PdSr2BaO5 [Immm] was studied in PET-MAD-S 1.6 (machine-learned potential) (remark: without LO-TO splitting), where its highest optical phonon frequency at Γ equals 617 cm⁻¹.
UAsTe [I4/mmm] was studied in DFT (PBEsol) (remark: without LO-TO splitting), where its highest optical phonon frequency at Γ equals 203 cm⁻¹.
Within PET-MAD-S 1.6 (machine-learned potential), Al3AuSc2 [P3m1] (remark: without LO-TO splitting) is found to have a highest optical phonon frequency at Γ of 360 cm⁻¹.
Within SevenNet-l3i5 (machine-learned potential), InNi4Cu [P-6m2] (remark: without LO-TO splitting) is found to have a highest optical phonon frequency at Γ of 270 cm⁻¹.
BaCsP [P4/nmm] was studied in MACE-MPA-0 (machine-learned potential) (remark: without LO-TO splitting), where its highest optical phonon frequency at Γ equals 213 cm⁻¹.
NdHgPO [R-3m] was studied in MACE-MPA-0 (machine-learned potential) (remark: without LO-TO splitting), where its highest optical phonon frequency at Γ equals 423 cm⁻¹.
Ba4SbTe2F [I4/mmm] was studied in DFT (PBEsol) (remark: without LO-TO splitting), where its highest optical phonon frequency at Γ equals 130 cm⁻¹.
Within DFT (PBEsol), Y5Zr3N8 [R-3m] (remark: without LO-TO splitting) is found to have a highest optical phonon frequency at Γ of 593 cm⁻¹.
C40 CrSi2 [P6222] ([0001] axis strained uniaxially by -0.5%) was studied in DFT (r2SCAN) (remark: without LO-TO splitting), where its highest optical phonon frequency at Γ equals 495 cm⁻¹. Experiment gives unstrained CrSi2 (P6422) a highest zone-centre phonon of 456 cm⁻¹ (single crystal, 295 K, circularly polarised Raman).
Within SevenNet-l3i5+D3(BJ) (machine-learned potential), SnHf4S9Se [P3m1] (remark: without LO-TO splitting) is found to have a highest optical phonon frequency at Γ of 349 cm⁻¹.
Within DFT (PBEsol), ReUB3 [P63/mmc] (under biaxial strain of +2.4% in the (0001) plane) (remark: without LO-TO splitting) is found to have a highest optical phonon frequency at Γ of 895 cm⁻¹.
Sn2NiCu3Au2 [Amm2] was studied in MACE-MPA-0 (machine-learned potential) (remark: without LO-TO splitting), where its highest optical phonon frequency at Γ equals 177 cm⁻¹.
Mo8W2Ta [C2/m] was studied in DFT (PBEsol) (remark: without LO-TO splitting), where its highest optical phonon frequency at Γ equals 260 cm⁻¹.
L10 AlTi (under uniaxial strain of +2.25% in the [110] direction, other dimensions fixed) was studied in DFT (r2SCAN) (remark: without LO-TO splitting), where its highest optical phonon frequency at Γ equals 307 cm⁻¹.
Mo5VTa2 [I4/mmm] was studied in DFT (PBEsol) (remark: without LO-TO splitting), where its highest optical phonon frequency at Γ equals 295 cm⁻¹.
ordered Hf0.5Ti0.5Ir3 [Fm-3m] was studied in SevenNet-0 (machine-learned potential) (remark: without LO-TO splitting), where its highest optical phonon frequency at Γ equals 150 cm⁻¹.
CdZn4La6Si [Cmmm] was studied in PET-MAD-S 1.6 (machine-learned potential) (remark: without LO-TO splitting), where its highest optical phonon frequency at Γ equals 221 cm⁻¹.
BiLi9Sb2 [Immm] (ε_biax = +1.5% in the (001) plane, all other strains zero) was studied in DFT (PBEsol) (remark: without LO-TO splitting), where its highest optical phonon frequency at Γ equals 390 cm⁻¹.
Within r2SCAN+D3(BJ), Mo2TaS5Te [P3m1] (remark: without LO-TO splitting) is found to have a highest optical phonon frequency at Γ of 453 cm⁻¹.
Within hybrid DFT (HSE06), InRu4Ti [F-43m] (remark: without LO-TO splitting) is found to have a highest optical phonon frequency at Γ of 322 cm⁻¹.
Au3Cu2Sb [Cmmm] was studied in PET-MAD-S 1.6 (machine-learned potential) (remark: without LO-TO splitting), where its highest optical phonon frequency at Γ equals 141 cm⁻¹.
Pd2MnSc [P4/mmm] was studied in MACE-MPA-0 (machine-learned potential) (remark: without LO-TO splitting), where its highest optical phonon frequency at Γ equals 218 cm⁻¹.
Ti3Ni3Ge2Si [Imm2] was studied in SevenNet-l3i5 (machine-learned potential) (remark: without LO-TO splitting), where its highest optical phonon frequency at Γ equals 338 cm⁻¹.
GaSc3Lu2N6 [Pm] was studied in PET-OMAD-S (machine-learned potential) (remark: without LO-TO splitting), where its highest optical phonon frequency at Γ equals 643 cm⁻¹.
Within DFT (PBEsol), HfSiO4 [F-43m] (under uniaxial strain of +2.4% in the [110] direction, other dimensions fixed) (remark: without LO-TO splitting) is found to have a highest optical phonon frequency at Γ of 1025 cm⁻¹. Experimentally, unstrained HfSiO4 (I41/amd) has a highest zone-centre phonon of 1018 cm⁻¹ (Raman spectroscopy).
Within PET-OMat-S (machine-learned potential), WNbCr2N4 [P3m1] (remark: without LO-TO splitting) is found to have a highest optical phonon frequency at Γ of 745 cm⁻¹.
Within PET-OMat-S (machine-learned potential), Ni3Fe4Co2 [C2/m] (remark: without LO-TO splitting) is found to have a highest optical phonon frequency at Γ of 264 cm⁻¹.
AlPt6 [R-3] was studied in EAM (force field) (remark: without LO-TO splitting), where its highest optical phonon frequency at Γ equals 203 cm⁻¹.
TlTe [I4/mcm] (using the TlSe cell parameters) was studied in DFT (r2SCAN) (remark: without LO-TO splitting), where its highest optical phonon frequency at Γ equals 164 cm⁻¹.
Within PET-OMat-S+D3(BJ) (machine-learned potential), Be4HgTe5 [I-4m2] (remark: without LO-TO splitting) is found to have a highest optical phonon frequency at Γ of 527 cm⁻¹.
GaLiC4N4 [P-43m] was studied in DFT (PBEsol) (remark: without LO-TO splitting), where its highest optical phonon frequency at Γ equals 2280 cm⁻¹.
Within PET-OMat-S (machine-learned potential), GaB4Sb3P2 [R3m] (remark: without LO-TO splitting) is found to have a highest optical phonon frequency at Γ of 752 cm⁻¹.